How well do first-principles methods describe (C6H10O4N2)Cl2 (P-1)?

Volume. Calculations give 9.33 Å³/atom with r2SCAN+rVV10. Experiment gives 9.84 Å³/atom (296 K, diffraction).